Crystal; Space group; System; Theory; Remark; Calculated band gap [eV]; experimental value
rock-salt AgBr; Fm-3m; -; DFT-HSE06; -; 1.85; band gap 2.6 eV
In₂Au₃Sn₂; C2/m; -; WC; -; 0.00; -
Hg₂O; Pn3̄m; at a pressure of 1.5 GPa; DFT-r2SCAN; -; 0.00; -
YSc₂InN₄; P2/m; +1% axial strain in the [001] direction; WC+SOC; -; 0.75; -
Ga₂Al₄SbAs₅; P3m1; -; DFT-HSE06; -; 0.74; -
Y₂In₅N₇; R3̄m; -; DFT-PBEsol; -; 0.80; -
Sr₂ZrTiO₆; P4/mmm; -; DFT-HSE06; -; 3.83; -
WMoS₄; P6̄m2; under biaxial strain of +1.5% in the (0001) plane; DFT-HSE06; -; 1.11; unstrained WMoS4 (alloy, P63/mmc): band gap 1.4 eV (photoluminescence at ambient conditions)
PtNi₅; Cmmm; +2% axial strain in the [001] direction; BLYP; -; 0.00; -
TaWS2Se2; P3m1; +1% biaxial strain in the (0001) plane; r²SCAN+D3(BJ); -; 0.00; -
SrI2; Fm-3m; -; GW (G0W0@PBE); -; 4.97; -
CoZrN₂Cl; F222; -; vdW-DF-C09; -; 0.00; -
Mg₂TiSiO₆; R3; -; DFT-PBE; -; 3.47; -
TiSiC₂; R3m; lattice fixed to that of ZrSiC₂; r²SCAN0; -; 2.64; -
SnPb₄Ge₅; I4̄; -; LAK; -; 0.00; -
MgPbZn₄S₆; R3m; -; DFT (LDA); -; 0.59; -
MgSiO₃ ilmenite; -; under biaxial strain of +3% in the (0001) plane; GLLB-SC; -; 8.87; unstrained MgSiO3 (enstatite, Pbca): band gap 8.8 eV (300 K, normal-incidence specular reflectance)
HgCr2S4; Fd-3m; +1.5% uniaxial strain along [001], other dimensions held; DFT-PBEsol; -; 0.00; unstrained HgCr2S4 (Fd-3m): optical gap 1.4 eV (optical absorption edge)
Al₃NAs₂; Imm2; -; DFT-r2SCAN; -; 0.23; -
WMo₂S₆; Cm; -; PBE+D3(BJ); -; 0.82; -
Al₄PAs₃; Cm; -; PBE+D3(BJ); -; 1.40; -
ZrHfO₄; Cmmm; -; GW (G0W0@PBE); -; 5.32; -
TaZrC₂; P4/mmm; -; DFT-r2SCAN; -; 0.00; -
ZrSi₅N₈; F4̄3m; -; GFN1-xTB (tight binding); -; 2.05; -
Al2YN3; Immm; -; optB88-vdW; -; 1.39; -
Ga4P3Sb; Amm2; +1.5% uniaxial strain along [100]; RPBE; -; 0.00; -
zinc-blende BP; F-43m; -3% uniaxial strain along [111]; GW (G0W0@PBE); -; 1.59; unstrained BP (F-43m): band gap 2.0 eV (300 K)
SnSiC₂; P3m1; -; HSE06@PBE; -; 1.87; -
Al₂B₃N₅; Cm; -; LAK; -; 3.37; -
Sc2CuS3Se; P-6m2; +0.75% uniaxial strain along [11-20]; DFT (LDA); -; 0.00; -
Hg₄S₃Se; P3m1; lattice fixed to that of Cd₄S₃Se; B3LYP; doubtful: the run may have ended in a false, metastable or unconverged electronic or spin state; 0.00; -
CaRuO₃; Pm3̄m; lattice fixed to that of CaSnO₃; RPBE; -; 0.00; unstrained CaRuO3 (Pnma): band gap 0 eV (a metal, no gap)